DFT results

Crystal  Symmetry  Theory  Atomic volume [A^3/atom]  expt.
monoclinic Cd4 Hf6 N3 Tl2  C2/m  DFT-r2SCAN  17.9  -
tetragonal Hf1 Ir2 Pt4 Ti1  I4/mmm  DFT-PBEsol  15.0  -
tetragonal Br1 Sb1 Sr4 Te2  I4/mmm  r²SCAN+rVV10  36.4  -
rhombohedral In2 O6 Ti1 Zn1  R3  DFT-r2SCAN  11.5  -
monoclinic O28 Rb6 Ta5 V5  Cm  DFT-r2SCAN  14.1  -
As2O3  Pna21  DFT-r2SCAN  16.6  As2O3 (P21/c): volume 16.56 Å³/atom (diffraction)
ErZnGa  P63mc  DFT-r2SCAN  19.3  -
orthorhombic Ag1 S1  Pnnm  r²SCAN+rVV10  21.5  -
monoclinic Cu2 Ga1 O4 Sc1  P2/m  DFT-HSE06  11.9  -
tetragonal Ag1 Al1 Be1 Mg1 Te4  I-4  r²SCAN+rVV10  28.8  -
tetragonal Ba1 O6 Ta2  P4/m  DFT-r2SCAN  13.9  -
Ag2CuO4  I41/a  r²SCAN+U+rVV10  11.5  -
tetragonal Bi1 Th1 Zr1  I4/mmm  r²SCAN+rVV10  28.0  -
triclinic Bi5 O36 Pb1 Pt1 Sc5 Sr12  P1  r²SCANh  13.6  -
orthorhombic Pb1 Sn1 Te3  Pnma  r²SCAN+rVV10  33.6  -
cubic Ga1 Ir1 Ru1 Ti1  F-43m  DFT-r2SCAN  14.0  -
orthorhombic In3 Rh2 Te1  Fmm2  DFT-r2SCAN  20.1  -
CsCl-type RbBr  -  r²SCAN+rVV10  33.9  RbBr (Fm-3m): volume 40.65 Å³/atom (diffraction)
hexagonal C37 W35  P-6m2  DFT-r2SCAN  10.4  -
tetragonal Hf3 O16 Pb1 Si4  P-4m2  r²SCAN+rVV10  10.9  -
tetragonal N40 Pd1 Ti39  I4  DFT-r2SCAN  9.6  -
orthorhombic Ga1 Na1 Se2  Pna21  r²SCAN+rVV10  25.0  -
triclinic O25 Ti1 V9  P1  r²SCAN+U  13.0  -
tetragonal C4 Sc2 V3  I4/m  DFT-r2SCAN  11.3  -
trigonal Hf11 N12  P-3m1  DFT-r2SCAN  11.8  -
monoclinic Cs2 Hf1 Se3  C2/m  r²SCAN+rVV10  40.1  -
hexagonal S1 Tl2  P63/mmc  r²SCAN+rVV10  30.5  S1 Tl2 (R3): volume 28.91 Å³/atom (diffraction)
hexagonal C1 Si1  P-6m2  DFT-HSE06  10.5  C1 Si1 (R3m): volume 10.35 Å³/atom (diffraction)
Lu7AgGe4O20  C2/c  DFT-r2SCAN  13.3  -
monoclinic Cs2 S1 Se2 Sn1  C2/m  r²SCAN+rVV10  38.3  -
hexagonal N6 Tb5 Zr1  P63/mmc  DFT-r2SCAN  14.4  -
rhombohedral Ge1 Li3 S1  R-3m  r²SCAN+rVV10  16.2  -